Crystal	Symmetry	Case	Theory	Computed minimum vertical band gap [eV]	experiment
CdGeI4	Pm	sheet, 1 layer	LDA	2.424	-
zinc-blende InSb	F-43m	(110) surface, 7.0 Å film	LDA	0.696	bulk InSb (F-43m): band gap = 0.17 eV (298 K, direct)
BiSbSe2Te	R3m	sheet, 2 layers	LDA	0.519	bulk BiSbSe2Te (tetradymite solid solution, R-3m): band gap = 0.3 eV (77 K, scanning tunneling spectroscopy)
(10-10) hexagonal LaCl3 surface	-	13.2 Å film	PBEsol	3.799	bulk LaCl3 (P63/m): band gap = 7.0 eV
zinc-blende ZnSe	F-43m	-	HSE06@PBE	2.119	band gap = 2.67 eV (cubic, 300 K)
PbSi3C4	P3m1	-	HSEsol	2.064	-
(010) ordered Al0.5Ga0.5As surface	Cm	11.9 Å film	HSE06@PBE	2.197	-
Sn2AsBr	Pmn21	sheet, 1 layer	rev-vdW-DF2	0.986	-
(010) GaAl2As3 surface	Imm2	6.1 Å film	PBE	0.745	-
(111) cubic BaCl2 surface	Fm-3m	4.2 Å film	PBEsol	5.300	-
(111) antifluorite Li2Se surface	-	13.7 Å film	HSE06	4.024	-
NaAs	P212121	-	HSE03	1.085	-
GaAl3N4	Cm	(010) surface, 7.8 Å film	HSE06@PBE	3.739	Al0.75Ga0.25N (alloy, wurtzite, P63mc): band gap = 5.25 eV (film, 300 K, deep-UV photoluminescence)
(11-20) GaP surface	R-3m	3.9 Å film	PBE0@PBE	2.208	bulk GaP (F-43m): smallest direct gap = 2.78 eV (298 K, at zone centre)
(11-20) alpha-AlLiO2 surface	R-3m	4.2 Å film	PBE	2.520	-
PbCdSSe	R3m	(11-20) surface, 8.3 Å film	HSE06	2.590	-